DFT results

FeCo2 (space group P4/mmm) by r²SCAN => unit-cell edge length a 2.823 angstrom, lattice constant c 8.479 angstrom
Pd4Pt4Si3Ge (space group I4mm) by PBEsol => formation energy per atom -0.6 eV/atom
strontium monofluorophosphate (SrPO3F) (space group P2_1/c) by r²SCAN => formation energy per atom -3.1 eV/atom
Mg3 Mo1 O6 (space group R3), neutral Mg-on-Mo antisite defect, supercell of 70 atoms by OFR2 => net spin magnetisation per cell 4 μB, maximum local spin moment 0.442 μB
Cd1 Ga2 Mg1 Pt4 (space group Cmmm) by PET-MAD-S 1.6 (machine-learned potential) => V/N 16 Å3/atom
Ba2 Ca1 O6 Ru1 (110) (space group Fm-3m), 8.8 Å thin film by vdW-DF2 (remark: not the ground state; doubtful: it includes the strain energy of another functional's geometry) => surface energy γ 1.2 J/m²
Co2 Sn3 Y3 (space group C2/m) by PBEsol => bulk modulus B0 82 GPa
NiV2Se4 (space group C2/m), (010) surface, 8.3 Å film by PBEsol => surface energy γ 0.8 J/m²
Lu2Ge2O7 (space group C2/m) by HSE06 => smallest interatomic separation 1.739 angstrom
ordered Ga0.4Al0.6As (space group C2), neutral As-on-Al antisite defect (site 2 of 2), 40-atom simulation cell, with respect to the elemental phases by LDA (remark: doubtful: it includes the strain energy of another functional's geometry) => defect formation energy 2.3 eV
B4 Ir4 Y1 (space group P4_2/n), S on the B site, 1 out of 16 by PBEsol => density of states within about 0.4 eV of the Fermi energy 0.314 states/eV per atom
technetium(III) chloride (TcCl3) (space group R-3m), Se on the Cl site (site 2 of 3), 1 out of 18 by DD-PBE0 => net spin magnetisation per cell 1 μB, maximum local spin moment 1.239 μB
Hf1 Ir1 Mn1 Rh1 (space group F-43m), neutral Mn-on-Rh antisite defect, supercell of 32 atoms by PBEsol+DMFT => maximum dynamically screened moment of a d shell in the paramagnetic state 3.974 μB, maximum equal-time d-shell moment 4.072 μB
Ca3 Ir2 Zn3 (space group Cmcm) by MACE-MPA-0 (machine-learned potential) => formation energy per atom -0.4 eV/atom
Co6 Fe2 Ni1 Y3 (space group C2/m), neutral Fe monovacancy, 36-atom simulation cell, with respect to the elemental phases by r2SCAN+rVV10 (remark: doubtful: it includes the strain energy of another functional's geometry) => defect formation energy 1.2 eV
BaInP (space group Pnma), (100) surface, 7.6 Å film by PET-OMat-S (machine-learned potential) => surface energy γ 0.6 J/m²
CaSn2Te3 (space group P-3m1), (10-10) surface, 3.9 Å film by r2SCAN+rVV10 => surface energy γ 0.5 J/m²
MoSi2-type Au2Al (space group I4/mmm) by AM05+SOC => density of states within about 0.4 eV of the Fermi energy 0.236 states/eV per atom
As1 Au1 Sn1 (100) (space group C2), 6.7 Å thin film by HSE06 => calculated Eg 0.0 eV
Ba1 Ir1 O6 Pt1 (11-20) (space group P312), 10.6 Å thin film by r²SCAN => total magnetic moment per atom 0.1 μB per atom
Hf1 Pt1 Se3 Te1 (space group Cm) by vdW-DF2 => density of states within about 0.4 eV of the Fermi energy 0.212 states/eV per atom
Cu1 Ta1 Zn2 (110) (space group P4mm), 7.9 Å thin film by LDA => density of states within about 0.2 eV of the Fermi energy 0.576 states/eV per atom
Al4NPAs2 (space group I-42m) by PET-MAD-S 1.6 (machine-learned potential) => θD from the mean sound velocity 506.2 K
B2 VRu (space group Pm-3m), Y substituting for V, 1 in 16 by HSE06 => energy of substitution 0.5 eV
B-divanadium pentoxide (space group C2/c), N on the O site (site 1 of 3), 5% N-doped by HSE06 => calculated maximum gap around the Fermi energy 1.965 eV, calculated HOMO-LUMO energy gap ΔEHL 1.965 eV, net spin magnetisation per cell 1 μB, maximum local spin moment 0.869 μB [lab value: undoped V2O5 (orthorhombic layered (Pmmn)): optical gap 2.3 eV (single crystal, 300 K, transmission EELS)]
ordered Mg0.625Cd0.375S (space group P-4) by PBE0 => calculated maximum gap around the Fermi energy 4.164 eV, calculated HOMO-LUMO energy gap ΔEHL 4.164 eV
Cd2ZnS2Te (space group Imm2), (100) surface, 8.3 Å film by sX-LDA => electron affinity (EA) 4.1 eV
In2 La1 Pd1, (001) surface slab, ~11 Å thick, outermost In replaced by Zn by PBEsol => density of states within about 0.2 eV of the Fermi energy 0.716 states/eV per atom
Ga4 La2 Sn1 Zn3 (space group C222), Li on the Ga site (site 2 of 3), 1 out of 12 by r2SCAN+SOC => density of states within about 0.4 eV of the Fermi energy 0.296 states/eV per atom
Al1 Fe2 (001) (space group I4_1/amd), 5.6 Å thin film by HSE06 => density of states within about 0.2 eV of the Fermi energy 0.395 states/eV per atom, spin polarization near EF -10.72 %, maximum local spin moment 2.971 μB
C1 Hf2 Mg1 (space group R3m), B on the C site, 1 out of 7 by r²SCAN => unit-cell edge length a 3.291 angstrom, lattice constant c 23.58 angstrom, mean dopant–neighbour distance over the 6 closest atoms 2.306 angstrom, relative change in volume per atom 1.088 %
V2CdCl6 (space group C2/m), Nb substituting for V, 1 in 6 by r2SCAN+rVV10 (remark: not the ground state; doubtful: the cells may be in different spin or electronic states, so their differences needn't come from the stated change) => net spin magnetisation per cell 12 μB